| compound | space group | system | method | atomic volume [Å^3/atom] | experimental value |
|---|---|---|---|---|---|
| CdHg3MgTe5 | R3m | - | DFT-LDA | 33.4 | - |
| GdSb2O4Cl | P4/mmm | - | N12 | 15.5 | - |
| Nb2Ni2In | P4/mbm | - | MACE-MPA-0 (machine-learned potential) | 15.7 | - |
| Ti2MoSn | P4_2/mmc | - | r2SCAN meta-GGA | 17.2 | - |
| Sr4Bi2S | I4/mmm | - | GGA-PBEsol | 36.7 | - |
| MoCo3 | P-6m2 | - | PET-OMat-S (machine-learned potential) | 12.1 | MoCo3 (P63/mmc): volume 11.69 Å³/atom (diffraction) |
| LaAg4Al2 | I4/mmm | - | GGA-PBEsol | 18.7 | - |
| Ag5SbS4 | C2/m | - | MACE-MPA-0 (machine-learned potential) | 20.6 | Ag5SbS4 (Cmc21): volume 20.80 Å³/atom (diffraction) |
| CoPdFe6Pt2Ni6 | Cm | - | r2SCAN meta-GGA | 12.1 | - |
| CH3Cl | Cmc2_1 | - | DFT-LDA | 9.9 | - |
| Ga2S3 | Cm | +0.8% [001] uniaxial strain | r2SCAN meta-GGA | 24.2 | unstrained Ga2S3 (Cc): volume 21.34 Å³/atom (294 K, diffraction) |
| Pt2Al | Pnma | +1.5% biaxial strain in the (100) plane | PET-OMat-S (machine-learned potential) | 15.2 | - |